With PBEsol, we obtain for PrRbSe₂ (R3̄m) (P = 1 GPa) a V/N of 30.7 A^3/atom. Experiment gives PrRbSe2 (R-3m) at ambient pressure a volume of 32.34 Å³/atom (153 K, diffraction).

With PBEsol, we obtain for RuTiTaO6 (P42nm) a net magnetic moment μ of 0.11 Bohr magnetons per atom.

Calculations on Sc5Sb4S (I4/mmm) with PBEsol yield a formation energy per atom of -1.15 eV per atom.

Calculations on C₉H₅N (P1̄) with HSE06+D3(BJ) yield a theoretical direct gap Eg,dir of 3.993 eV and a directional harmonic mean hole mass ⟨1/mh*⟩⁻¹ of 3.356 mₑ.

Calculations on Be₄Mg₃S₃Te₄ (R3m) with PET-OMat-S (machine-learned potential) yield a compression modulus of 51 GPa.

With HSE06, we obtain for WTi2Si2C5 (R3m) (at 10 GPa) a theoretical energy band gap of 0.00 eV.

Calculations on Pd2CuSn (Pmmn) with PBEsol yield a V/N of 15.1 A^3/atom.

Calculations on CsLaCdSe3 (Cmcm) with PBEsol yield an effective mass of electrons of 0.25 mₑ.

Calculations on Ba₆MgO₂Pb (Fm3̄m) with LDA yield an average DOS within approximately ±0.2 eV of the Fermi level of 0.996 states/eV per atom.

Calculations on Ba₂ClNaO₆ (Fm3̄m) with PBEsol yield a compression modulus of 95 GPa.

With SCC-DFTB+LJ (tight binding), we obtain for C20H8S2 (P21/c) (remark: doubtful) a directional harmonic mean hole mass ⟨1/mh*⟩⁻¹ of 8.146 mₑ.

Calculations on Br₃KYb (Pm3̄m) (under biaxial strain of -0.75% in the (111) plane) with PBEsol yield an effective mass of electrons of 0.36 mₑ.

With PBEsol, we obtain for C₂SiTi₃ (P6₃/mmc) (strained +1.5% in shear between [112̄0] and [0001]) an average DOS within approximately ±0.4 eV of the Fermi level of 0.302 states/eV per atom, an E_strain of 1.305 meV per atom and a shearing stress of 2.422 GPa.

Calculations on Hf₂MoS₆ (R3̄) (P = 2 GPa) with LDA yield a net magnetic moment μ of 0.12 Bohr magnetons per atom.

With PET-OMAD-S (machine-learned potential), we obtain for MgNa₂SSe₃Sn (Cm) a wavenumber of the lowest-lying optical phonon at the Brillouin zone centre (negative if imaginary) of 46.44 cm-1.

Calculations on Br₆HfLi₂ (P3̄1m) with r2SCAN+D3(BJ) yield a directional harmonic mean hole mass ⟨1/mh*⟩⁻¹ of 1.049 mₑ, a VRH shear modulus G of 9.52 GPa, a Hill Young's modulus EH of 23.85 GPa, an elastic tensor component C11 of 45.11 GPa and an elastic tensor component C12 of 12.09 GPa.

With DD-r2SCANH, we obtain for B₂GeMgO₆ (R3̄) (strained +4.5% in shear between [11̄00] and [0001]) a theoretical direct gap Eg,dir of 8.520 eV.

With PBEsol, we obtain for Al₂As₂Ca (P6₃/mmc) (cell parameters taken from CaTl₂As₂) a VRH shear modulus G of 26.68 GPa, a Hill Young's modulus EH of 58.31 GPa, an elastic tensor component C11 of 61.74 GPa, an elastic tensor component C12 of 5.33 GPa, an elastic tensor component C13 of 4.22 GPa and an elastic tensor component C33 of 63.83 GPa.

Calculations on Ag₃Pd₅ (Imm2) with HSE06 yield an average DOS within approximately ±0.2 eV of the Fermi level of 0.529 states/eV per atom.

With rVV10, we obtain for C₁₄H₁₄Cl₂N₂OZn (P1̄) (P = 2 GPa) (remark: doubtful: the cell isn't fully relaxed) a V/N of 9.5 A^3/atom. When C14H14Cl2N2OZn (P-1) at ambient pressure is measured, the volume is 11.29 Å³/atom (293 K, diffraction).

Calculations on NbTaW₆ (P4/mmm) with r²SCAN yield a mass density of 17.53 g cm⁻³, a nearest-neighbor distance averaged over all atoms of 2.766 Å, a lattice parameter a of 4.522 Å, a c-axis length of 6.379 Å and an average distance from the Nb site to its 8 nearest neighbors of 2.766 Å.

Calculations on Cd₂CoHgTe₄ (Pmm2) with HSE06 yield a theoretical energy band gap of 1.43 eV.

Calculations on Al₃BP₄ (R3m) with r²SCAN yield a directional harmonic mean hole mass ⟨1/mh*⟩⁻¹ of 0.348 mₑ.

With PBEsol, we obtain for Cd₂HgMg₃Te₆ (Cm) an effective mass of electrons of 0.10 mₑ.